Calculated properties

Formula  Space group  Case  Method  Remark  Result  measured
NbAu₄Ag  P4/mmm  -  PBEsol  -  electronic DOS in a window of about ±0.4 eV centered on the Fermi energy 0.468 states/eV per atom  -
Cr₃Co  Pm3̄n  -  r2SCAN  -  electronic DOS in a window of about ±0.4 eV centered on the Fermi energy 0.909 states/eV per atom; near-EF spin polarization 5.09 %; maximum site-projected spin moment 1.425 μB  -
LaFe₂Sn₂  I4/mmm  -  PBEsol  -  electronic DOS in a window of about ±0.4 eV centered on the Fermi energy 1.017 states/eV per atom; near-EF spin polarization -43.73 %; maximum site-projected spin moment 2.508 μB  -
ordered GeAs₀.₅P₀.₅  Amm2  3/3 superlattice  LDA  doubtful: the k-mesh, or the interpolation on it, may be too coarse  electronic DOS in a window of about ±0.4 eV centered on the Fermi energy 0.245 states/eV per atom  -
HfLi₂Ag₂Hg  Cm  -  HISS  -  electronic DOS in a window of about ±0.4 eV centered on the Fermi energy 0.329 states/eV per atom  -
Nb₃TaTiMo₂  R3m  1/1 superlattice  r²SCAN+D3(BJ)  -  electronic DOS in a window of about ±0.4 eV centered on the Fermi energy 1.019 states/eV per atom  -
Rh₃Ir  I4/mmm  -  rSCAN  -  electronic DOS in a window of about ±0.4 eV centered on the Fermi energy 1.208 states/eV per atom  -
TiCo₂Pt  P4/mmm  -  LDA  -  electronic DOS in a window of about ±0.4 eV centered on the Fermi energy 0.989 states/eV per atom; maximum site-projected spin moment 0.000 μB  -
La₂Au₂AlInGa₄  Pmm2  1/1 superlattice  LDA+SOC  -  electronic DOS in a window of about ±0.4 eV centered on the Fermi energy 0.317 states/eV per atom  -
NbMoCN  P3̄m1  2/2 superlattice  r2SCAN  -  electronic DOS in a window of about ±0.4 eV centered on the Fermi energy 0.514 states/eV per atom  -
MnCrS₄  P3̄m1  2/2 superlattice  optB88-vdW  -  electronic DOS in a window of about ±0.4 eV centered on the Fermi energy 0.324 states/eV per atom; near-EF spin polarization 61.84 %; maximum site-projected spin moment 1.162 μB  -
CuRuAl2  P4/mmm  3 + 3 superlattice  r2SCAN  -  electronic DOS in a window of about ±0.4 eV centered on the Fermi energy 0.405 states/eV per atom  -
USbTe  P4/nmm  -  AM05  -  electronic DOS in a window of about ±0.4 eV centered on the Fermi energy 2.269 states/eV per atom; near-EF spin polarization 86.17 %; maximum site-projected spin moment 2.342 μB  ordered moment 1.93 μB (tetragonal P4/nmm, single crystal, for U, magnetization)
HfNi₄Ag  F4̄3m  -  PBEsol  -  electronic DOS in a window of about ±0.4 eV centered on the Fermi energy 0.769 states/eV per atom  -
TiMoS₂TeSe  P3m1  1/1 superlattice  rVV10  -  electronic DOS in a window of about ±0.4 eV centered on the Fermi energy 0.390 states/eV per atom  -
CaCoAuGe₂  I4̄m2  -  HSE06  -  electronic DOS in a window of about ±0.4 eV centered on the Fermi energy 0.277 states/eV per atom; near-EF spin polarization -4.28 %; maximum site-projected spin moment 2.000 μB  -
InS  Fm3̄m  -  LDA  -  electronic DOS in a window of about ±0.4 eV centered on the Fermi energy 0.445 states/eV per atom  -
PtAu₅  P4/mmm  -  LDA  -  electronic DOS in a window of about ±0.4 eV centered on the Fermi energy 0.406 states/eV per atom  -
La₂Ni₂Sn₂SiGe  Amm2  1/1 superlattice  PBEsol  -  electronic DOS in a window of about ±0.4 eV centered on the Fermi energy 0.410 states/eV per atom  -
Zr₂Ta₂FeCo  P42₁2  1/1 superlattice  AM05  -  electronic DOS in a window of about ±0.4 eV centered on the Fermi energy 1.175 states/eV per atom  -
CaCuBi  F4̄3m  -  WC  -  electronic DOS in a window of about ±0.4 eV centered on the Fermi energy 0.100 states/eV per atom  -
W2CoIr  Pmma  1 + 1 superlattice  OFR2  -  electronic DOS in a window of about ±0.4 eV centered on the Fermi energy 0.822 states/eV per atom  -
RhZn₂Ga  P2₁/m  -  OFR2  -  electronic DOS in a window of about ±0.4 eV centered on the Fermi energy 0.345 states/eV per atom  -
Zr₂C  P3̄m1  -  SCAN+rVV10  -  electronic DOS in a window of about ±0.4 eV centered on the Fermi energy 0.742 states/eV per atom  -
TaTiIr₁₀  Pmmm  1/1 superlattice  LDA  -  electronic DOS in a window of about ±0.4 eV centered on the Fermi energy 0.767 states/eV per atom  -
PrFeGe2  Cmcm  -  r2SCAN  -  electronic DOS in a window of about ±0.4 eV centered on the Fermi energy 1.192 states/eV per atom; near-EF spin polarization 61.31 %; maximum site-projected spin moment 2.820 μB  -
MnCu₄ZnInGa  P4mm  2/2 superlattice  HISS  -  electronic DOS in a window of about ±0.4 eV centered on the Fermi energy 0.199 states/eV per atom; near-EF spin polarization -5.71 %; maximum site-projected spin moment 4.408 μB  -
CoNi₃S₄  P4̄3m  -  PBEsol  -  electronic DOS in a window of about ±0.4 eV centered on the Fermi energy 0.818 states/eV per atom; near-EF spin polarization 8.33 %; maximum site-projected spin moment 0.892 μB; magnetocrystalline anisotropy per atom (positive favours an easy axis over an easy plane) 0.000 meV atom⁻¹; MAE density (easy axis if positive) 0.000 MJ/m³; element-resolved orbital moment for the most magnetic element 0.003 μB  -
CoCu₂Ni₂  I4mm  -  PBEsol  -  electronic DOS in a window of about ±0.4 eV centered on the Fermi energy 1.104 states/eV per atom; near-EF spin polarization -39.86 %; maximum site-projected spin moment 1.686 μB  -
CsRbCd2SbBi  Pmm2  1 + 1 superlattice  r2SCAN  doubtful: the k-mesh, or the interpolation on it, may be too coarse  electronic DOS in a window of about ±0.4 eV centered on the Fermi energy 0.117 states/eV per atom  -
Fe4Pt6CoNi  P4/mmm  1 + 1 superlattice  HSE06  -  electronic DOS in a window of about ±0.4 eV centered on the Fermi energy 0.423 states/eV per atom; near-EF spin polarization -48.84 %; maximum site-projected spin moment 3.496 μB  -
TiSeS  P4̄m2  2/2 superlattice  r2SCAN  -  electronic DOS in a window of about ±0.4 eV centered on the Fermi energy 0.200 states/eV per atom  -